{"formula": "InPd", "sg": "P6_3/mmc", "xc": "rev-vdW-DF2", "formation energy [eV/atom]": -0.4, "experiment": "InPd (Pm-3m): formation enthalpy -122.8 kJ/mol (powder, 320 K, liquid-tin solution calorimetry)"}
{"formula": "La2PtAl3", "sg": "R-3m", "xc": "DFT-HSE06", "remark": "doubtful: it includes the strain energy of another functional's geometry", "formation energy [eV/atom]": -0.8}
{"formula": "B2NP", "sg": "P-4m2", "xc": "PET-OMat-S (machine-learned potential)", "formation energy [eV/atom]": -0.4}
{"formula": "LiSnP", "sg": "R-3m", "xc": "mBEEF", "formation energy [eV/atom]": -0.4}
{"formula": "Ca6STeSe4", "sg": "C2/m", "xc": "AM05", "remark": "doubtful: it includes the strain energy of another functional's geometry", "formation energy [eV/atom]": -1.9}
{"formula": "RbKAuSb", "sg": "Ama2", "xc": "r2SCAN-L", "remark": "doubtful: it includes the strain energy of another functional's geometry", "formation energy [eV/atom]": -0.6}
{"formula": "Ti2Ru", "sg": "Cmcm", "xc": "optB88-vdW", "remark": "doubtful: it includes the strain energy of another functional's geometry", "formation energy [eV/atom]": -0.5}
{"formula": "ordered Hf0.75Zr0.25C", "sg": "Pm-3m", "xc": "LAK", "formation energy [eV/atom]": -1.0}